Simulation summary

rhombohedral Pb4S3Se (R-3m, No. 166) by PET-MAD-S 1.6 (machine-learned potential) => volume 27.5 Å3/atom
rhombohedral AlInO3 (R32, No. 155), -0.75% (11-20) biaxial strain by HSE06@PBE => calculated VBM–CBM gap 3.95 eV
cubic MoV4Ti (F-43m, No. 216) by PBEsol => a 6.959 angstrom, density ρ 6.850 g/cm^3, average nearest-neighbour interatomic distance 2.600 angstrom, shortest V–neighbor distance in the first coordination shell 2.458 angstrom, maximum first-shell V–neighbour separation r_max 2.463 angstrom
NiAs-type TiSb (P63/mmc), +3% uniaxial strain along [0001] by LDA => volume 21.1 Å3/atom; vs observed: unstrained TiSb (P63/mmc): volume = 22.91 Å³/atom (diffraction)
SrCaRuTaO6 (F-43m) by PBEsol => magnetic moment per atom 0.09 Bohr magnetons per atom
rhombohedral Ni4CoSi10 (R-3m, No. 166), -0.75% strain applied along the [0001] axis by LDA => volume 12.6 Å3/atom
CsCl-type cobalt aluminide by PET-MAD-S 1.6 (machine-learned potential) => volume 11.2 Å3/atom
rhombohedral cadmium zirconate (CdZrO3) (R3c, No. 161) by AM05 => electron band mass 0.41 m₀
orthorhombic GeSc2Se2Te2 (Pmm2, No. 25) by PET-OMAD-S (machine-learned potential) => lowest optical phonon frequency at Γ (imaginary shown as negative) -82.21 cm^-1
orthorhombic boron nitride (BN) (Fmm2, No. 42), uniaxial [100] strain of +2.4%, laterally clamped by LDA => electron band mass 0.47 m₀
orthorhombic CoKRbO2 (P212121, No. 19) by r2SCAN => largest local magnetic moment (spin contribution) 2.420 Bohr magnetons
monoclinic Sn2Cu3Ag3 (Pm, No. 6), -1.5% (001) biaxial strain by PBEsol => N(E) within ~0.2 eV of EF 0.279 states/eV per atom, strain energy per atom 3.731 meV/atom, mean biaxial stress (tension positive) -2.358 GPa